Calculated properties

When the full-Heusler GaMnCo₂ (110) surface (4.0 Å thick film) is calculated with PBEsol, the magnetic moment is 1.28 μB/atom. We ran PBE on rock-salt LiCl (Fm-3m) and found that its volume is 17.0 Å³/atom. As measured, it has a volume of 17.00 Å³/atom (diffraction). When akimotoite (MgSiO₃) (R3̄) is calculated with r²SCAN, the lattice constant a is 4.730 Å, the lattice constant c is 13.54 Å, the density is 3.813 g/cm³, the mean distance to the nearest neighbour is 1.810 Å and the shortest distance between two atoms is 1.764 Å. Experiment gives it a = 4.728, c = 13.559 Å (ilmenite type) and a density of 3.8 g/cm³ (ilmenite, 298 K). We ran PBE on C on the N site (CN) in Zr₃N₄ (I4₁/amd) (1 out of 16) and found that its substitution energy is 3.71 eV. We ran RPBE on a neutral Si antisite on the Pb site (SiPb) (next to 1 Si) in a sheet of Pb₃SiC₂ (24-atom host supercell) (remark: doubtful) and found that its work function is 4.21 eV. We ran LDA on a neutral P antisite on the N site (PN) (site 3 of 3) in AlGa₅N₅P (R3) (24-atom simulation cell, with respect to the elemental phases) (remark: doubtful: it includes the strain energy of another functional's geometry) and found that its formation energy is 2.46 eV. When the zinc-blende InP (110) surface (F4̄3m) (8.3 Å thick film) is calculated with PBE, the calculated smallest direct gap is 1.221 eV. In the lab, bulk InP (zincblende, F-43m) shows a band gap of 1.29 eV (300 K). When a neutral missing In atom (VIn) (site 3 of 4) in In₄O₃Te₃ (P1) (30-atom simulation cell, with respect to the elemental phases) is calculated with MACE-MPA-0 (machine-learned potential), the formation energy is 1.57 eV.